Simulation summary

* LiBaSrMg2AlN4 [P21/m], (101) surface: DFT (r2SCAN) surface energy σ 0.79 J/m2
* Sr2SnO4 [Cmce]: r2SCANh calculated electronic band gap 4.60 eV [measured: optical gap = 4.6 eV (roughly, at an unstated temperature, by optical absorption)]
* ordered Ge₀.₅Si₀.₅ [#151]: DFT (r2SCAN) formation energy from the elements 0.07 eV per atom
* KAg3Ru2(SO4)6 [P-1], (2-10) surface: DFT (r2SCAN) surface energy σ 0.23 J/m2
* TiMnLi₂O₄ [#74]: r2SCAN+U formation energy from the elements -2.58 eV per atom
* Al₂SrC₂ [#70]: DFT (r2SCAN) shear modulus 72 GPa, elastic modulus 180 GPa
* CsNi2GeO3(AsO4) [R-3]: r2SCAN+U+rVV10 calculated electronic band gap 3.43 eV
* ZnBeGe₂As₄ [#121]: r2SCAN+rVV10 formation energy from the elements -0.21 eV per atom
* Cs6MgGe8 [Pa-3]: derived from HSE06, and from the study of doping limits (r2SCAN, against HSE06's band edges) separation of the n-type and p-type Fermi-level pinning energies 1.02 eV
* Sn₃Co₂Mn [#65]: DFT (r2SCAN) average formation energy E_f for a vacancy set 1.00 eV
* AlAg₃O₄(210) [#218]: DFT (r2SCAN) surface energy σ 0.80 J/m2
* Ni8GaAl [Amm2]: DFT (r2SCAN) calculated electronic band gap 0.00 eV
* Zn₂NCl(110) [#33]: DFT (r2SCAN) surface energy σ 0.71 J/m2
* NaPt2Cu3 [P6/mmm]: DFT (r2SCAN) shear modulus 58 GPa, elastic modulus 152 GPa
* ZnCuNaTe₂(101̄1) [#156]: DFT (r2SCAN) (remark: may be polar) surface energy σ 0.20 J/m2
* Ga₈CuLi₇Te₁₆ [#81], point defect Hᵢ: the study of a defect in DD-RSH-CAM (with r2SCAN's lattice and size correction) donor level below the CBM (DD-RSH-CAM) 1.26 eV, defect acceptor ionization energy EA − EV from DD-RSH-CAM 1.38 eV, DD-RSH-CAM depth of the defect's deepest level from the nearer band edge 1.26 eV, E_f(H_i⁺) at the VBM (DD-RSH-CAM, relative to H₂ gas) 0.63 eV
* Zn₂HgGe₃I₁₂ [#6], point defect Ga(Ge): r2SCAN+rVV10, against HSE06's band edges (remark: relaxed again to a c axis 6% shorter than its try's) donor level below the CBM 0.60 eV, defect acceptor level above the valence band edge 1.09 eV, deepest defect level measured from the nearest band edge 0.60 eV
* HfGaO₃ [#162]: DFT (r2SCAN) mean atomic volume 15.1 Å³/atom
* SnGe9 [P21]: the study of doping limits (r2SCAN+rVV10, against HSE06's band edges) depth of the n-type pinning level below the bottom of the conduction band -0.53 eV, EF − EV at the p-type doping limit -1.49 eV
* Ag4Bi7As8 [P21/m]: r2SCAN+rVV10 E_hull (compound itself excluded from the hull) 44 meV/atom, D(EF) 0.12 per eV per atom
* BeZnMg₂Te₄ [#82]: DFT (r2SCAN) bulk modulus B 45 GPa
* AlNaGeO₄ [#82]: hybrid DFT (HSE06) calculated smallest direct gap 6.12 eV, calculated band gap with SOC 5.91 eV
* In₈Sc₇BiF₄₈ [#148]: r2SCAN0 calculated electronic band gap 7.74 eV
* bixbyite Gd₂O₃, point defect Hᵢ: DFT (r2SCAN) interstitial hydrogen binding energy -1.98 eV, ΔV_rel(H_i) 5.1 Å3, net cell magnetic moment change ΔM for one added H atom 1 Bohr magnetons
* NiCs₂As₂ [#63]: DFT (r2SCAN) bulk modulus B 20 GPa
* ScMgZrNb2Al5 [R-3m]: DFT (PBEsol) shear modulus 78 GPa, elastic modulus 191 GPa
* Be₅O₄Te(010) [#20]: DFT (r2SCAN) surface energy σ 0.05 J/m2
* SnPO₄F [#85]: DFT (r2SCAN) formation energy from the elements -2.29 eV per atom
* Ti₅SiSb₃ [#62]: DFT (r2SCAN) crystal density 6.24 g cm⁻³, E_hull (compound itself excluded from the hull) 46 meV/atom, energy of cohesion 4.58 eV per atom, D(EF) 0.69 per eV per atom
* γ′-AlNi₃: DFT (r2SCAN) mean atomic volume 11.0 Å³/atom
* Ta₃Sc₄C₇ [#166]: DFT (r2SCAN) crystal density 8.08 g cm⁻³, E_hull (compound itself excluded from the hull) 49 meV/atom, energy of cohesion 7.41 eV per atom, D(EF) 0.21 per eV per atom
* ordered Ge₂.₅Si₀.₅As₂ [#12]: DFT (r2SCAN) crystal density 3.77 g cm⁻³, E_hull (compound itself excluded from the hull) 34 meV/atom, energy of cohesion 3.58 eV per atom